When tetragonal InSc$_{2}$Y$_{2}$N$_{5}$ in I4/mmm, tetragonal is calculated with PET-OMat-S (machine-learned potential), the E$_{f}$ is -1.4 eV per atom.

When monoclinic HfGe$_{2}$Si$_{3}$N$_{8}$ in Cm, monoclinic is calculated with LDA (remark: doubtful), the direction-averaged hole mass m$_{h}$ (harmonic mean) is 0.744 m0.

When hexagonal Al$_{5}$Mo in P6$_{3}$22, hexagonal is calculated with optB88-vdW (remark: doubtful: it includes the strain energy of another functional's geometry), the E$_{f}$ is -0.2 eV per atom.

When the (110) surface of MnCo in Pm-3m (4.0 Å film) is calculated with GGA-PBEsol, the net spin moment is 1.9 μB/atom.

We ran r²SCAN on vacancy-ordered double perovskite PtCs$_{2}$Cl$_{6}$ in Fm-3m, cubic and found that its volume is 31 Å³ per atom. When it is measured, the volume is 29.41 Å³/atom (diffraction).

When a gold-on-platinum substitution (AuPt) in t-Bi$_{2}$Pt (1 in 9) is calculated with GGA-PBE, the cell length a is 6.684 Å, the lattice parameter c is 6.313 Å, the average distance from the dopant site to its 8 nearest neighbors is 2.957 Å and the relative change in mean atomic volume is 0.312 %.

We ran revPBE on the trigonal B$_{2}$NP (11-20) surface in P3m1, trigonal (8.6 Å film) and found that its electron affinity χ is 3.7 eV.

We ran GGA-PBE on the trigonal In$_{2}$PSb (11-20) surface in P3m1, trigonal (8.9 Å film) and found that its calculated electronic band gap is 1.0 eV.

When tetragonal ZnTh$_{2}$ in I4/mcm, tetragonal is calculated with GGA-PBEsol, the N(E) within ~0.4 eV of E$_{F}$ is 1.111 states/eV per atom, the G$_{Hill}$ is 31.92 GPa, the isotropic Young's modulus in the Voigt–Reuss–Hill (VRH) scheme is 84.01 GPa, the C$_{11}$ is 107.8 GPa, the C$_{12}$ is 58.18 GPa and the C$_{13}$ is 61.86 GPa.

We ran r²SCAN on the (11-20) surface of Cd5S4Se in R3m (6.2 Å film) and found that its average nearest-neighbour interatomic distance is 2.499 Å, its distance between the top and bottom atomic planes of the slab is 4.731 Å and its closest atom–atom distance is 2.461 Å.

When the (11-20) surface of CdZnPF in P-6m2 (8.1 Å film) is calculated with revPBE (remark: doubtful: it includes the strain energy of another functional's geometry), the E$_{surf}$ is 0.1 J/m^2.

When the β-WP$_{2}$ (010) surface (16.8 Å film) is calculated with RPBE, the N(E) within ~0.2 eV of E$_{F}$ is 0.314 states/eV per atom.

When neutral niobium on the tantalum site (NbTa) (site 5 of 5) in monoclinic NbTa$_{5}$N$_{6}$ in Pm, monoclinic (24-atom cell) is calculated with r²SCAN, the N(E) within ~0.4 eV of E$_{F}$ is 0.104 states/eV per atom.

We ran GGA-PBE on orthorhombic Zn$_{3}$CdSe$_{3}$Te in Pmm2, orthorhombic and found that its cell length a is 4.211 Å, its cell length b is 4.212 Å, its lattice parameter c is 11.96 Å, its calculated density is 5.266 g/cc, its average nearest-neighbour interatomic distance is 2.548 Å and its mean Se–neighbor distance (4 nearest neighbors) is 2.566 Å.

When NbMoS4 in C2/m is calculated with PBE+D3(BJ), the volume is 18 Å³ per atom.

We ran optB88-vdW on a neutral vacant molybdenum site (VMo) in hexagonal MoWTe$_{4}$ in P-6m2, hexagonal (under -1.5% of biaxial strain in the (0001) plane, 24-atom cell) and found that its calculated highest occupied to lowest unoccupied eigenvalue gap is 0.000 eV.

We ran GGA-PBEsol on ordered Al0.5In0.25Ga0.25As0.5Sb0.5 in Pmm2, No. 25 and found that its G$_{Hill}$ is 30.55 GPa, its isotropic Young's modulus in the Voigt–Reuss–Hill (VRH) scheme is 77.83 GPa, its highest Γ-point phonon frequency of the simulation cell is 331.9 cm-1, its mixing energy relative to In$_{3}$GaAs$_{2}$Sb$_{2}$ and Al$_{3}$GaAs$_{2}$Sb$_{2}$ in the Pmm2 structure is 4.677 meV per atom, its Hill-averaged Poisson ratio is 0.274 and its H$_{V}$ (empirical estimate) is 4.613 GPa.

We ran r²SCAN on the zincblende SnC (110) surface in F-43m, cubic (8.9 Å film, hydrogen-capped) and found that its nucleus-to-nucleus film thickness excluding hydrogen atoms is 7.128 Å and its d$_{min}$ (non-H atoms only) is 2.164 Å.

When trigonal AlGa$_{3}$SrBa in P3m1, trigonal is calculated with LDA, the N(E) within ~0.2 eV of E$_{F}$ is 0.534 states/eV per atom.

We ran vdW-DF-C09 on neutral silicon on the carbon site (SiC) (site 1 of 6) in monoclinic SnSi$_{5}$C$_{6}$ in Cm, monoclinic (24-atom cell) and found that its calculated highest occupied to lowest unoccupied eigenvalue gap is 0.000 eV.

When a neutral vacant manganese site (VMn) in rhombohedral MnS in R-3m, rhombohedral (28-atom cell, Mn-rich) is calculated with rSCAN (remark: doubtful: it includes the strain energy of another functional's geometry), the defect formation enthalpy ΔH$_{f}$ is 2.5 eV.

We ran PET-OMat-S (machine-learned potential) on Th3Co3SnPb2 in Amm2 and found that its G$_{Hill}$ is 41.66 GPa, its isotropic Young's modulus in the Voigt–Reuss–Hill (VRH) scheme is 109.9 GPa, its highest Γ-point phonon frequency of the simulation cell is 202.2 cm-1, its mixing energy relative to ThCoSn and ThCoPb in the P-62m structure is -4.030 meV per atom, its Hill-averaged Poisson ratio is 0.319 and its isotropic aggregate V$_{P}$ is 3.642 km/s.

We ran EAM (force field) on the bcc Fe (111) surface (5.6 Å film) and found that its E$_{surf}$ is 2.6 J/m^2. When Fe (Im-3m) is measured, the mean surface energy is 2.1 J/m² (generally measured just below the melting point).

When the rhombohedral Al$_{4}$Ag (10-11) surface in R-3m, rhombohedral (7.5 Å film) is calculated with GGA-PBEsol, the average nearest-neighbour interatomic distance is 2.674 Å, the distance between the top and bottom atomic planes of the slab is 6.290 Å and the closest atom–atom distance is 2.650 Å.